DFT results

W-Cu-Al compound WCuAl4 [Cmme, #67], (110) slab, 9.0-Å-thick slab by DFT-PBEsol => calculated band gap 0.00 eV
RuCuAl12 [Amm2], Cd substituting for Al (next to 9 Al and 2 Ru), 1 in 48 by DFT-r2SCAN (remark: doubtful: the k-mesh, or the interpolation on it, may be too coarse) => lattice constant a 8.731 Å, b-axis length 7.502 Å, unit-cell parameter c 6.687 Å
GeSiO4 [C2221, #20], neutral F at an interstitial site, supercell of 24 atoms by vdW-DF-C09 => net μ_spin per cell 1 Bohr magnetons, maximum atom-resolved spin moment 0.242 Bohr magnetons
γ-TaNO (001), 6.4-Å-thick slab by DFT-r2SCAN => ionization energy 6.24 eV
cementite (Fe3C) [Pnma], (100) surface, 7.5 Å film by DFT-PBE => surface energy per unit area 2.99 J/m2
anatase-type ZrO2 [I41/amd, #141], N substitutional on O, substituted fraction x = 1/20 by HSEsol => calculated energy gap between occupied and unoccupied states 2.489 eV, net μ_spin per cell 1 Bohr magnetons, maximum atom-resolved spin moment 0.651 Bohr magnetons
tungstenite (WS2) [P63/mmc, #194], ultrathin sheet, layer count 4 by r2SCAN+rVV10 => ionization energy 5.38 eV; vs experimental value: WS2 (R3m): ionisation energy = 5.74 eV (film, 1 layer)
GaAlNP [P3m1, #156] by SevenNet-l3i5 (machine-learned potential) => formation energy from the elements -0.56 eV per atom
Au-In-Sn compound Au2In3Sn [R3m, #160] by DFT-PBE => cell volume per atom 25.7 Å3/atom
chromium chloride CrCl3 [C2/m, #12], ultrathin sheet, layer number N = 1 by HSE03 => ionization energy 8.28 eV
Pt-Zn-Ga compound PtZnGa8 [C222, #21], (010) slab, 5.8-Å-thick slab by PET-MAD-S 1.6 (machine-learned potential) => surface energy per unit area 0.78 J/m2
2H-AuAlO2 [P63/mmc], neutral O vacancy, 32-atom cell, from the pure elements by DFT-PBEsol (remark: doubtful) => formation energy 4.12 eV
cubic PdSe2, P substitutional on Se, substituted fraction x = 1/16 by DFT-PBE => density of states within about 0.4 eV of the Fermi energy 0.557 states/eV per atom
zirconium titanium nitride ZrTi4N5 [Immm, #71] by DFT-PBEsol => formation energy from the elements -1.92 eV per atom
K2TaNbO6 [P4/mmm] by DFT-PBE => calculated widest band gap in the vicinity of the Fermi level 1.567 eV, calculated energy gap between occupied and unoccupied states 1.567 eV; vs experimental value: KTa0.5Nb0.5O3 (alloy): band gap = 3.6 eV
beryllium zinc cadmium oxide Be2ZnCdO4 [Pm, #6] by DFT-PBEsol => total (electronic + ionic) dielectric constant 10.7